* orthorhombic TaVIr10 in Imm2, biaxially strained by +1.2% in the (001) plane: DFT (r2SCAN) N(E) within ~0.4 eV of EF 0.864 states/eV per atom, total energy per atom referenced to zero strain 8.098 meV per atom, mean in-plane stress σ∥ (positive = tensile) 7.393 GPa
* orthorhombic Au3AgIn3Sb2 in F222: hybrid DFT (HSE06) N(E) within ~0.4 eV of EF 0.264 states/eV per atom
* monoclinic VTa5C6 in C2/m, with the lattice vectors of VZr5C6: DFT (PBEsol) N(E) within ~0.4 eV of EF 0.444 states/eV per atom
* ferberite (FeWO4): optB88-vdW N(E) within ~0.4 eV of EF 0.508 states/eV per atom, spin polarization near the Fermi level -99.73 %, highest spin moment of any atom 3.561 Bohr magnetons; vs measured: ordered moment = 4.75 μB (for Fe, at 30 K, by neutron diffraction, on a powder)
* monoclinic TaNi7 in C2/m, spin polarization neglected: vdW-DF2 N(E) within ~0.4 eV of EF 1.392 states/eV per atom
* trigonal Sn5Ge10Pb in P3m1, +2% equibiaxial strain in (0001), other strain components zero: optB88-vdW N(E) within ~0.4 eV of EF 0.126 states/eV per atom
* orthorhombic Hf2TiCrN4 in Imma: DFT (PBEsol) N(E) within ~0.4 eV of EF 0.405 states/eV per atom, spin polarization near the Fermi level -13.64 %, highest spin moment of any atom 1.376 Bohr magnetons
* orthorhombic MnCr6Ga6 in Immm: DFT (r2SCAN) (remark: doubtful) N(E) within ~0.4 eV of EF 0.578 states/eV per atom, spin polarization near the Fermi level 15.79 %